With DFT (PBEsol), we obtain for LuSi2NbO8 in I-4m2, no. 119 (ε_biax = -1.5% in the (001) plane) a volume of 10.5 Å³ per atom.
With DFT (r2SCAN), we obtain for AgPdAu2 in F-43m, no. 216 a density of states within about 0.2 eV of the Fermi level of 0.270 states/eV per atom and a mean Fermi velocity of 9.803 10⁵ m/s.
With B3LYP, we obtain for SnZrPb2O6 in P4/mmm, no. 123 a calculated band gap of 4.08 eV.
With DFT (PBEsol), we obtain for SnSiO4 in P2_1, no. 4 (+0.75% strain applied along the [001] axis) a volume of 18.1 Å³ per atom.
With DFT (PBE), we obtain for WMnSb2 in P-3m1, no. 164 (at 1.5 GPa) a lattice constant a of 4.173 Å, a lattice constant c of 5.458 Å, a density of 9.733 g/cm³, a mean distance to the nearest neighbour of 2.744 Å, a shortest distance from Sb to its first shell of neighbours of 2.760 Å and a longest distance from Sb to its first shell of neighbours of 2.777 Å.
Calculations on Sb2SiO5 in Imm2, no. 44 (at the lattice parameters of Sb2CO5) with PBE+D3(BJ) yield a density of states within about 0.2 eV of the Fermi level of 0.071 states/eV per atom.
With DFT (r2SCAN), we obtain for an ultrathin sheet of FeBr2 a lowest optical phonon at the zone centre (negative if imaginary) of -48.36 cm⁻¹.
Calculations on V2BiAuO6 in Pmm2, no. 25 with DFT (PBE) yield a density of states within about 0.2 eV of the Fermi level of 0.379 states/eV per atom, a spin polarisation near the Fermi level of 53.46 % and a largest spin moment on one atom of 0.490 μB.
Calculations on In2Sc2YN5 in R-3m, no. 166 (under biaxial strain of +1.6% in the (0001) plane, other dimensions fixed) with DFT (PBEsol) yield a mean distance to the nearest neighbour of 2.317 Å, a shortest distance from Y to its first shell of neighbours of 2.395 Å and a longest distance from Y to its first shell of neighbours of 2.395 Å.
With SevenNet-l3i5 (machine-learned potential), we obtain for TiSnPb2O6 in P4mm, no. 99 (remark: doubtful: the cell is unstable against strain in DFT) a bulk modulus of 98 GPa.
As measured, SnTe (Fm-3m) has a shear modulus of 20.8 GPa (isotropic average of measured elastic constants), a Young's modulus of 51.2 GPa (ultrasonic pulse echo), a C11 of 112.5 GPa (298 K), a C12 of 2.1 GPa (298 K), a C44 of 11.72 GPa (298 K) and a Poisson's ratio of 0.3 (ultrasonic pulse echo). With DFT (r2SCAN), we obtain for rock-salt SnTe in Fm-3m, no. 225 a shear modulus (Hill average) of 30.85 GPa, a Young's modulus (Hill average) of 75.10 GPa, an elastic constant C11 of 126.5 GPa, an elastic constant C12 of 3.16 GPa, an elastic constant C44 of 18.64 GPa and a Poisson's ratio (Hill average) of 0.217.
With DFT (PBEsol), we obtain for Sn2Cd3MgO6 in P3m1, no. 156 a calculated band gap of 0.00 eV.